DFT results

When Ca$_2$Pd$_2$In in P4/mbm is calculated with r2SCAN, the cell volume per atom is 22.6 Å³ per atom.
When AgFeTiS$_4$ in Imma is calculated with r2SCAN, the cell volume per atom is 19.4 Å³ per atom.
When Tl$_2$Hg$_3$Te$_4$ in C2/c is calculated with r2SCAN+rVV10, the cell volume per atom is 32.2 Å³ per atom. Measurements on it find a volume of 31.42 Å³/atom (293 K, diffraction).
We ran r2SCAN on Cr$_2$AsO$_6$ in P312 and found that its cell volume per atom is 9.4 Å³ per atom.
When Cu$_3$Pd$_4$O$_8$ in Immm is calculated with r2SCAN, the cell volume per atom is 13.2 Å³ per atom.
We ran r2SCAN+U on Li$_2$Mn$_2$O$_5$ in P-1 and found that its cell volume per atom is 9.1 Å³ per atom.
We ran r2SCAN+D4 on C$_5$H$_2$NCl$_5$ in P1 and found that its cell volume per atom is 18.2 Å³ per atom.
When M-type GdTaO4 in C2/c is calculated with r2SCAN, the cell volume per atom is 12.6 Å³ per atom. As measured, GdTaO4 (P2/c) has a volume of 12.61 Å³/atom (diffraction).
We ran HSE06+D3 on Bi2ZnTiO6 in Pm and found that its cell volume per atom is 13.3 Å³ per atom.
We ran r2SCAN on KFeSe$_2$ in C2/c and found that its cell volume per atom is 28.1 Å³ per atom.
We ran r2SCAN on LaCd$_4$Bi$_4$ in C2/m and found that its cell volume per atom is 33.8 Å³ per atom.
We ran r2SCAN+rVV10 on sodium trisulfide in Cmc2$_1$ and found that its cell volume per atom is 20.8 Å³ per atom.
When Li$_2$LaAs$_2$ in P4/nmm is calculated with r2SCAN+rVV10, the cell volume per atom is 19.3 Å³ per atom.
We ran r2SCAN on CaTcAsH in P4/nmm and found that its cell volume per atom is 16.1 Å³ per atom.
When HfIrGe in Pnma is calculated with r2SCAN, the cell volume per atom is 16.9 Å³ per atom.
When NaCuC$_2$ in P4/mmm is calculated with r2SCAN, the cell volume per atom is 17.1 Å³ per atom.